Simulation summary

Task: estimate the PBE+D4 result for CdMgSSe [P3m1].
Answer: hole mass (harmonic mean over directions) 0.406 m_e

Task: estimate the GGA-PBEsol result for hcp Pt.
Answer: volume 15.1 Å³/atom
Experimentally, Pt (Fm-3m) has a volume of 15.08 Å³/atom (diffraction).

Q: What does GGA-PBEsol give for Ge1 Si5 [Pm] (strained +1.2% in shear between [010] and [001])?
A: The mean distance to the nearest neighbour is 2.358 Å, the shortest distance from Ge to its first shell of neighbours is 2.382 Å and the longest distance from Ge to its first shell of neighbours is 2.395 Å.

Q: What does LAK give for PbAl2TiO6 [Imm2]?
A: The calculated band gap is 1.73 eV.

Q: What does vdW-DF-C09 give for Cr2 N6 Nb1 Ta3 [Pm] (spin polarization neglected)?
A: The density of states within about 0.4 eV of the Fermi level is 0.592 states/eV per atom.

Q: What does r2SCAN meta-GGA give for Br3 Ca2 Cl1 [Pm] (uniaxial [001] strain of +1.2%)?
A: The lattice constant a is 6.463 Å, the lattice constant b is 4.286 Å, the lattice constant c is 6.908 Å, the density is 3.085 g/cm³, the mean distance to the nearest neighbour is 2.830 Å and the shortest distance from Cl to its first shell of neighbours is 2.764 Å.

Task: estimate the HSE06@PBE result for C2 Si1 Zr1 [R3m] (+3.6% biaxial strain parallel to (0001), zero out-of-plane strain).
Answer: calculated smallest direct gap 1.941 eV

Q: What does MACE-MPA-0 (machine-learned potential) give for Ge1 N2 O1 Si1 [P21] (biaxially strained by +1.5% in the (010) plane)?
A: The energy relative to the unstrained cell is 4.229 meV/atom and the mean in-plane stress, positive in tension is 3.450 GPa.

Task: estimate the SevenNet-l3i5 (machine-learned potential) result for Ba1 Ca1 O6 Zr2 [Pmm2].
Answer: formation energy -3.18 eV/atom

Q: What does r2SCAN meta-GGA give for rock-salt ZrN [Fm-3m]?
A: The density is 7.239 g/cm³, the mean distance to the nearest neighbour is 2.294 Å, the lattice constant a is 4.588 Å and the mean distance from the Zr site to its 6 nearest neighbours is 2.294 Å.
In experiments on ZrN (Fm-3m), the density is 7.09 g/cm³ (fcc) and a = 4.567 Å (NaCl type).

Q: What does r2SCAN meta-GGA give for PbCdSeTe [R3m] (-1.6% uniaxial strain along [0001])?
A: The calculated band gap is 0.36 eV.

Q: What does GGA-PBEsol give for a 2D form of Ge1 Sb2 Te4?
A: The electron affinity is 4.14 eV.

Q: What does GGA-PBEsol give for Cu3 In2 O6 Sc1 [P-3m1]?
A: The mean electron effective mass is 0.50 m_e.

Task: estimate the GGA-PBEsol result for Hg2 S2 Se3 Zn3 [R3m].
Answer: formation energy -0.47 eV/atom

Q: What does HSE06 hybrid DFT give for Al4PAs3 [Amm2] (+2.25% biaxial strain in the (001) plane)?
A: The calculated smallest direct gap is 1.905 eV.

Task: estimate the GGA-PBEsol result for N2 Sn1 Zn1 [R3m].
Answer: volume 13.5 Å³/atom

Q: What does GGA-PBE give for diamond-cubic Ge [Fd-3m]?
A: The bulk modulus is 61 GPa.
When it is measured, the bulk modulus is 75 GPa (diamond, single crystal, adiabatic).

Task: estimate the r2SCAN meta-GGA result for Ga1 O6 Sc3 [R3] (biaxially strained by +1.5% in the (11-20) plane) (remark: doubtful).
Answer: mean electron effective mass 1.80 m_e

Task: estimate the PET-OMat-S (machine-learned potential) result for Pb5Si3 [R3m].
Answer: volume 33.8 Å³/atom

Q: What does DFT-LDA give for Mo3 S5 Se3 Ti1 [P3m1]?
A: The density of states within about 0.4 eV of the Fermi level is 0.202 states/eV per atom.

Task: estimate the HSE06 hybrid DFT result for 2H-CuInO2 [P63/mmc] (+3% uniaxial strain along [0001]).
Answer: calculated band gap 1.53 eV

Task: estimate the GGA-PBEsol result for Ge2 O8 Si1 Sn1 [Immm].
Answer: density 6.006 g/cm³, mean distance to the nearest neighbour 1.860 Å, lattice constant a 6.247 Å, lattice constant b 6.364 Å and lattice constant c 11.69 Å

Task: estimate the HSE06 hybrid DFT result for Mn2 Se3 [R-3c] (in the unit cell of Mn2S3).
Answer: net magnetic moment 0.00 μB/atom

Q: What does MEAM (force field) give for dhcp Al [P63/mmc] (+3% biaxial strain in the (0001) plane)?
A: The lowest optical phonon at the zone centre (negative if imaginary) is 99.12 cm⁻¹.